{"formula": "sodium scandium tetrafluoride (NaScF4)", "sg": "R-3m", "xc": "LDA (VWN)", "remark": "doubtful", "hole conductivity effective mass (directional harmonic mean) [m₀]": 2.552}
{"formula": "CaMg2PBi", "sg": "P3m1", "case": "+2.4% biaxial strain in the (11-20) plane", "xc": "WC", "hole conductivity effective mass (directional harmonic mean) [m₀]": 0.174}
{"formula": "BaAl2SnO6", "sg": "R32", "xc": "PBE", "remark": "doubtful", "hole conductivity effective mass (directional harmonic mean) [m₀]": 1.021}
{"formula": "orthorhombic zinc silicon nitride", "xc": "PBE", "hole conductivity effective mass (directional harmonic mean) [m₀]": 1.186}
{"formula": "NaLiTa2O6", "sg": "R3", "case": "+3% uniaxial strain along [1-100], other dimensions held", "xc": "PBEsol", "remark": "doubtful: the k-points may have missed a band edge, or a crossing of bands", "hole conductivity effective mass (directional harmonic mean) [m₀]": 2.916}
{"formula": "cubic barium zirconate", "sg": "Pm-3m", "case": "+1.5% uniaxial strain along [001]", "xc": "PBEsol", "remark": "doubtful", "hole conductivity effective mass (directional harmonic mean) [m₀]": 1.211}
{"formula": "silica (SiO2)", "sg": "Ima2", "case": "+2.25% biaxial strain in the (100) plane, other dimensions held", "xc": "PBE", "remark": "doubtful", "hole conductivity effective mass (directional harmonic mean) [m₀]": 3.985}
{"formula": "vacancy-ordered double perovskite rubidium hexabromostannate", "sg": "Fm-3m", "case": "+1% biaxial strain in the (110) plane, other dimensions held", "xc": "PBE", "remark": "doubtful", "hole conductivity effective mass (directional harmonic mean) [m₀]": 1.386}
{"formula": "Y2Ni2BiSb", "sg": "R3m", "xc": "PBE", "remark": "doubtful: the gap is so narrow that the bands may be inverted", "hole conductivity effective mass (directional harmonic mean) [m₀]": 0.244}
{"formula": "ScYAlN3", "sg": "P3m1", "xc": "MS2", "hole conductivity effective mass (directional harmonic mean) [m₀]": 0.440}
{"formula": "AgLuS2", "sg": "R-3m", "xc": "LDA (VWN)+SOC", "hole conductivity effective mass (directional harmonic mean) [m₀]": 0.306}
{"formula": "HgAl2S4", "sg": "I-4", "xc": "r2SCAN", "hole conductivity effective mass (directional harmonic mean) [m₀]": 1.578}
{"formula": "GeSi3", "sg": "P3m1", "xc": "PBE", "hole conductivity effective mass (directional harmonic mean) [m₀]": 0.203}
{"formula": "InGa2Al3As6", "sg": "Pm", "xc": "PBEsol", "hole conductivity effective mass (directional harmonic mean) [m₀]": 0.158}
{"formula": "Ga5BN6", "sg": "R3", "xc": "r2SCAN", "hole conductivity effective mass (directional harmonic mean) [m₀]": 0.588}
{"formula": "Ba2LaSbO6", "sg": "R-3", "xc": "r2SCAN", "hole conductivity effective mass (directional harmonic mean) [m₀]": 7.275}
{"formula": "TiWO5", "sg": "I4mm", "case": "on the lattice of HfWO5", "xc": "PBEsol", "remark": "doubtful", "hole conductivity effective mass (directional harmonic mean) [m₀]": 1.482}
{"formula": "Sr2TiSnO6", "sg": "I4/m", "case": "at 6 GPa", "xc": "PBE", "remark": "doubtful", "hole conductivity effective mass (directional harmonic mean) [m₀]": 1.763}
{"formula": "InAlS3", "sg": "Cm", "xc": "r2SCAN", "hole conductivity effective mass (directional harmonic mean) [m₀]": 1.368}
{"formula": "GaAlP2", "sg": "P-4m2", "xc": "r2SCAN+D3(BJ)", "hole conductivity effective mass (directional harmonic mean) [m₀]": 0.298}
{"formula": "tin dioxide (SnO2)", "sg": "Fd-3m", "xc": "PBEsol", "remark": "doubtful", "hole conductivity effective mass (directional harmonic mean) [m₀]": 3.047}
{"formula": "Hf2ZrS6", "case": "atomically thin sheet, +0.75% biaxial strain in its plane", "xc": "GLLB-SC", "hole conductivity effective mass (directional harmonic mean) [m₀]": 0.304}
{"formula": "MgZn4O5", "sg": "P63mc", "xc": "PBEsol", "hole conductivity effective mass (directional harmonic mean) [m₀]": 0.828, "E_rel (reference: P3m1 ordering, 20% unlike pairs) [meV per atom]": 0.166}
{"formula": "2H-tungsten diselenide", "sg": "P63/mmc", "experiment": "WSe2 (monolayer, P63/mmc): hole mass = 0.45 m_e (monolayer, temperature dependence of Shubnikov-de Haas oscillation amplitude)", "xc": "LDA", "hole conductivity effective mass (directional harmonic mean) [m₀]": 0.897}